According to rVV10, BrClISc (space group C2, #5) has a volume of 33 Å³/atom. At the SCAN+rVV10 level, Ba2SnO4 (barium orthostannate) (space group Fddd, #70) shows a volume of 20 Å³/atom. Experiment gives Ba2SnO4 (I4/mmm) a volume of 16.17 Å³/atom (diffraction). At the WC level, LaLuO3 (lanthanum lutetium oxide) (space group P-6m2, #187) shows a volume of 20 Å³/atom. According to rev-vdW-DF2, IrLaZn (space group P-6m2, #187) (+2.4% strain applied along the [1-100] axis) has a volume of 22 Å³/atom.